compound, symmetry, case, theory, cell volume per atom [Å³/atom], measured
HfO4Sr2, P21/c, -, DFT (r2SCAN), 15.2, -
N3W2, P63/mmc, treated as non-magnetic, DFT (r2SCAN), 11.2, -
Ba5Bi2Cl2O9, R32, -, DFT (r2SCAN), 22.2, -
Ni2Sr, P63/mmc, -, DFT (r2SCAN), 17.1, -
Bi3LiO6, P21/c, -, r2SCAN+D4, 13.4, -
Ir2La2Zn, P4/mbm, -, DFT (r2SCAN), 22.7, -
YBi2O4Br, P4/mmm, -, DFT (r2SCAN), 17.4, volume 17.10 Å³/atom (diffraction)
ScZr3, P63/mmc, -, DFT (r2SCAN), 23.6, -